Computed values

- Sn4S5Te3 (P3m1), +2% uniaxial strain along [1-100], other dimensions held: HSE06+D3(BJ) calculated band gap 0.0 eV
- OsCuO3 (R-3, No. 148): HSE06 (remark: doubtful: a missing or small moment may come from starting with too little spin, or none) calculated band gap 0.0 eV
- FeIr3 (Pm-3m, No. 221), under biaxial strain of +2.25% in the (111) plane: PBEsol calculated band gap 0.0 eV
- La2MoO6 (I-42m), at 3 GPa: r2SCAN calculated band gap 3.9 eV; vs measured: La2MoO6 (I-42m) at ambient pressure: band gap 3.65 eV (powder, absorption edge from reflection spectrum)
- HfPt6Al (Amm2, No. 38): HSE06 calculated band gap 0.0 eV
- InGaMgS4 (R3m, No. 160): SCAN+rVV10 calculated band gap 1.2 eV
- chalcopyrite CuInS2 (I-42d), +3% uniaxial strain along [100], other dimensions held: PBEsol+D3 calculated band gap 0.0 eV; vs measured: unstrained CuInS2 (chalcopyrite, I-42d): band gap 1.54 eV
- Ba2SrCu3As3 (R32, No. 155), ordering with R32 symmetry, 58% of pairs unlike: HSE06 (remark: doubtful) calculated band gap 0.4 eV
- Co9B2Ge4 (I-42m, No. 121): BEEF-vdW calculated band gap 0.0 eV
- AgSb2PSe2 (I-4m2, No. 119), same cell size and shape as AgIn2PSe2: sX-LDA calculated band gap 0.0 eV
- Fe2Pt3Pd7 (C2/m, No. 12): vdW-DF-cx calculated band gap 0.0 eV
- Mg4BC (P-3m1, No. 164), ordering with P-3m1 symmetry, 0% of pairs unlike: HSE12s calculated band gap 0.0 eV